Simulation summary

## (110)-oriented HfTiMoNi surface (space group P4mm, No. 99), 11.2 Å film
hybrid DFT (HSE06) results
calculated energy gap: 0.0 eV

## (10-10)-oriented Sc3Ir2In3 surface (space group P-62m, No. 189), 19.2 Å film
r²SCAN+D3(BJ)-ATM+SOC results
remark: doubtful
density of states N(E) averaged over approximately EF ± 0.2 eV: 0.551 states/eV per atom

## (001)-oriented yttrium disulfide surface (space group P21/c, No. 14), 15.4 Å film
DFT (r2SCAN) results
calculated energy gap: 1.6 eV

## TiSn3S8 (space group P2/m, No. 10)
rev-vdW-DF2 results
atomic volume: 22 Å³/atom

## (110)-oriented Rh2CoAl surface (space group Fm-3m, No. 225), 4.2 Å film
rMS-RPBEl results
WF: 4.6 eV

## chalcopyrite cadmium germanium diarsenide, Ir_{Ge} defect, 1 in 8
MS2 results
remark: doubtful: it includes the strain energy of another functional's geometry
substitution energy: 1.4 eV

## Cd4TeSe2S (space group Cm, No. 8)
SevenNet-l3i5 (machine-learned potential) results
enthalpy of formation: -0.6 eV per atom

## La5In2As (space group I4/mcm, No. 140), V_{La}[0] defect (14-fold site), 32-atom cell
vdW-DF2 results
density of states N(E) averaged over approximately EF ± 0.4 eV: 0.989 states/eV per atom

## (11-20)-oriented Hf2CSb surface (space group R-3m, No. 166), 10.1 Å film
hybrid DFT (HSE06) results
remark: doubtful: it includes the strain energy of another functional's geometry
γ_surf: 1.8 J m⁻²

## Ca2CdSb2 (space group Cmc21)
hybrid DFT (HSE06) results
atomic volume: 30 Å³/atom
experiment: Ca2CdSb2 (Pnma): volume 29.25 Å³/atom (120 K, diffraction)

## (100)-oriented NbSn2 surface (space group I4/mmm, No. 139), 3.6 Å film
DFT (r2SCAN) results
WF: 4.4 eV

## (110)-oriented Fe3Al5 surface (space group P4/mmm, No. 123), 8.3 Å film
DFT (PBEsol) results
magnetic moment: 0.3 μ_B/atom

## (001)-oriented Sr2AlO4 surface (space group I4/mmm, No. 139), 6.2 Å film
HISS results
WF: 5.1 eV

## NbSe2Cl2 (space group P-1), sheet, 1 layer
BEEF-vdW results
ionization potential: 5.6 eV

## CaPtAuAl2 (space group P4/nmm), neutral Ca-on-Au antisite, 30-atom cell
DFT (r2SCAN) results
density of states N(E) averaged over approximately EF ± 0.4 eV: 0.475 states/eV per atom

## (100)-oriented Cd4ZnSTe4 surface (space group Imm2, No. 44), 4.4 Å film
DFT (PBEsol) results
CBM depth below vacuum: 3.7 eV

## (100)-oriented BaLaNiRuO6 surface (space group I-4, No. 82), 5.5 Å film
r²SCAN+rVV10 results
remark: doubtful: the run may have ended in a false, metastable or unconverged electronic or spin state
magnetic moment: 0.3 μ_B/atom

## Sb3Te2Se2 (space group C2/m, No. 12)
DFT (PBEsol) results
density of states N(E) averaged over approximately EF ± 0.2 eV: 0.391 states/eV per atom

## MgPb2S3 (space group P-3m1)
DFT (r2SCAN) results
enthalpy of formation: -1.0 eV per atom

## Ca2Nb2O7 (space group Fd-3m), K substituting for Ca, 1 in 8
hybrid DFT (HSE06) results
unit-cell parameter a: 10.45 Å
average distance from the dopant site to its 2 nearest neighbors: 2.444 Å
relative change in volume per atom: 1.014 %

## Sc5SiSe4 (space group I4/m, No. 87)
PET-MAD-S 1.6 (machine-learned potential) results
Voigt–Reuss–Hill shear modulus: 52.76 GPa
VRH Young's modulus: 129.6 GPa
elastic modulus C11: 158.2 GPa
elastic modulus C12: 45.34 GPa
elastic modulus C13: 27.98 GPa
elastic modulus C33: 196.7 GPa

## YZrAs (space group P4/nmm, No. 129), Bi_{As} defect, 1 in 8
DFT (PBEsol) results
substitution energy: 1.5 eV

## Mg2ZnSn5O8 (space group Pmm2, No. 25)
rVV10 results
directional harmonic mean hole mass ⟨1/mh*⟩⁻¹: 1.664 m_e
Mg3Sn5O8–Zn3Sn5O8 mixing energy (P4mm endmembers as reference): 1.975 meV per atom

## HfSnS3Se (space group Imm2), (110) surface, 5.2 Å film
HSE12s results
calculated minimum direct band gap: 2.026 eV